When Ba1 Ca1 O6 Zr2 [P4/mmm] is calculated with r2SCANh, the theoretical electronic band gap is 4.61 eV.
When Ag3 Au1 In2 [P$\bar{6}$m2] (P = 8 GPa) is calculated with DFT-PBEsol, the relative volume change is -6.308 %.
When β-NaS [P6$_3$/mmc] is calculated with DFT-PBE (remark: without LO-TO splitting), the highest optical phonon frequency at Γ is 433 1/cm. Experiment gives it a highest zone-centre phonon of 450 cm⁻¹ (powder, Raman).
When Ge1 O4 Pb1 [I4$_1$md] is calculated with PBE+D3(BJ), the atomic volume is 12.1 Å^3/atom.
When α-AuSe (starting from C2/m structure 2) is calculated with PBE+D4, the atomic volume is 23.1 Å^3/atom. Experimentally, AuSe (C2/m) has a volume of 23.11 Å³/atom (diffraction).
We ran DFT-PBE on Al1 La1 O6 Sc2 [R3] (P = 12 GPa) and found that its cell parameter a is 5.320 Å, its cell parameter along the c axis is 14.02 Å, its volumetric mass density is 5.100 g cm⁻³, its nearest-neighbor distance averaged over all atoms is 1.995 Å, its shortest bond length from Al to its first coordination sphere is 1.918 Å and its longest center-to-vertex distance in the Al coordination polyhedron is 1.987 Å.
When C1 Ge3 Hf2 Si2 [Fmm2] is calculated with PET-OMat-S (machine-learned potential), the formation energy per atom is 0.18 eV per atom.
We ran MACE-MPA-0 (machine-learned potential) on C4 Nb3 Ti3 [P3m1] and found that its lowest zone-center optical phonon frequency (negative if imaginary) is -76.20 1/cm.
When Ge3 Si3 Sn2 [Cm] (under uniaxial strain of +0.5% in the [100] direction) is calculated with DFT-PBE, the atomic volume is 25.4 Å^3/atom.
We ran MACE-MPA-0 (machine-learned potential) on TiSiC2 [R3m] and found that its compression modulus is 158 GPa.
When Sc2Ni2SnS [R3m] (+2% biaxial strain in the (0001) plane, other dimensions held) is calculated with DFT-PBEsol (remark: doubtful), the DOS near E$_F$ (about ±0.2 eV) is 0.146 states/eV per atom.
We ran hybrid DFT (HSE06) on Hf1 O3 Pb1 [P4mm] and found that its theoretical electronic band gap is 3.28 eV. In the lab, Hf1 O3 Pb1 (perovskite, Pbam) shows a band gap of 3.4 eV (optical measurement).
When Hf3 O8 Zr1 [P$\bar{4}$m2] ((100) in-plane biaxial strain of +1%) is calculated with SevenNet-0 (machine-learned potential), the atomic volume is 11.5 Å^3/atom.
We ran DFT-PBE on a 2D slab of Hf1 Se2 Sn1 Te2 (+2% in-plane uniaxial strain perpendicular to the shortest lattice vector) and found that its theoretical electronic band gap is 0.00 eV.
We ran HSE06@PBE on N4 Sn3 [I$\bar{4}$3d] and found that its theoretical electronic band gap is 1.05 eV. When N4 Sn3 (γ, spinel, Fd-3m) is measured, the band gap is 1.55 eV.
When O8 Si3 Sn1 [Cmmm] (Cmm2-type ordering) is calculated with SevenNet-0 (machine-learned potential), the ΔE vs. Cmmm order is -0.001 meV per atom.
When Ca1 O2 Sn1 [P4mm] is calculated with optB88-vdW, the atomic volume is 18.3 Å^3/atom.
When Se1 Te1 Zn2 [P$\bar{4}$m2] is calculated with DFT-PBEsol, the formation energy per atom is -0.51 eV per atom.
We ran DFT-PBEsol on O6 Ti3 V1 [R3] (under uniaxial strain of +2.25% in the [11$\bar{2}$0] direction) and found that its cell parameter a is 4.998 Å, its cell parameter along the c axis is 13.86 Å, its volumetric mass density is 4.757 g cm⁻³, its nearest-neighbor distance averaged over all atoms is 1.979 Å, its shortest bond length from V to its first coordination sphere is 2.020 Å and its longest center-to-vertex distance in the V coordination polyhedron is 2.044 Å.
When Ga1 In1 Te2 [R3m] is calculated with DFT (LDA), the formation energy per atom is -0.28 eV per atom.
When Hf1 O4 Ti1 [Cmmm] ((001) in-plane biaxial strain of -0.8%) is calculated with DFT (LDA), the effective mass of electrons is 0.92 m_0.
When a sheet of Zr2S3Se (-0.8% biaxial strain in its plane) is calculated with GLLB-SC (remark: doubtful), the effective mass of electrons is 1.44 m_0.
When Mg3Cd3Zn2S8 [C2/m] is calculated with DFT-PBE, the atomic volume is 18.7 Å^3/atom.
We ran DFT-PBEsol on K2TaNbO6 [Amm2] (+1.5% biaxial strain in the (001) plane, other dimensions held) and found that its theoretical electronic band gap is 1.69 eV. Experiment gives unstrained KTa0.5Nb0.5O3 (alloy) a band gap of 3.6 eV.
We ran DFT-PBE on Mo2Pt2Cu [I4mm] and found that its formation energy per atom is -0.17 eV per atom.
When Ge1 N8 Si5 [Pm] ((001) in-plane biaxial strain of -1%) is calculated with DFT-PBEsol (remark: doubtful), the effective mass of electrons is 0.47 m_0.
We ran DFT-PBEsol on α-Mg$_3$Sb$_2$ and found that its theoretical direct gap E$_g$,dir is 1.084 eV.
When 3C-Ag is calculated with DFT (r2SCAN), the DOS near E$_F$ (about ±0.2 eV) is 0.258 states/eV per atom, the average band velocity magnitude at E$_F$ is 14.68 10⁵ m/s, the G$_{VRH}$ is 30.89 GPa, the Young's modulus (Voigt–Reuss–Hill average) is 84.37 GPa, the C$_{11}$ is 126.5 GPa and the C$_{12}$ is 93.54 GPa. When it is measured, the shear modulus is 30 GPa (polycrystal, annealed, commercial purity), the Young's modulus is 82.7 GPa (293 K, isotropic aggregate), the C11 is 123 GPa and the C12 is 91.5 GPa (single crystal, 293 K, ultrasonic).
We ran DFT (r2SCAN) on C4 Ta1 Ti1 V2 [P2/c] ((100) in-plane biaxial strain of +1.5%) and found that its DOS near E$_F$ (about ±0.4 eV) is 0.427 states/eV per atom, its E$_{strain}$ is 8.627 meV per atom and its average in-plane stress (σ$_{xx}$ + σ$_{yy}$)/2 (tensile > 0) is 9.242 GPa.
When Ga1 In3 N4 [C2/m] is calculated with GLLB-SC, the effective mass of electrons is 0.10 m_0.
We ran DFT (LDA) on a sheet of GeSb2S4 and found that its in-plane ⟨Y$_{2D}$⟩ is 101.2 N/m.
When a 2D slab of Cd1 I4 Sn1 is calculated with SCAN, the EA is 3.85 eV.